First-principles data

formula & space group & functional & volume [Å³ per atom] & experiment \\
\hline
rhombohedral SmCuO$_2$ & R$\bar{3}$m, #166 & r2SCAN+U+rVV10 & 16 & volume = 16.51 Å³/atom (diffraction) \\
MoP & P-6m2 & r2SCAN meta-GGA & 14 & volume = 14.35 Å³/atom (diffraction) \\
tetragonal Ba$_2$CuIrO$_6$ & I4/m, #87 & r2SCAN meta-GGA & 13 & - \\
tetragonal TaV$_2$C & P4/nmm, #129 & DFT (PBEsol) & 12 & - \\
Cu6MnTaSe8 & F-43m & r2SCAN meta-GGA & 22 & - \\
triclinic Sr$_2$La$_2$MgTi$_3$O$_{12}$ & P1, #1 & r2SCAN meta-GGA & 12 & - \\
rhombohedral ordered Mg$_{0.8}$Hg$_{0.2}$S & R3m, #160 & r2SCAN+rVV10 & 23 & - \\
LaCu4GeP2 & P4/nmm & r2SCAN+rVV10 & 16 & - \\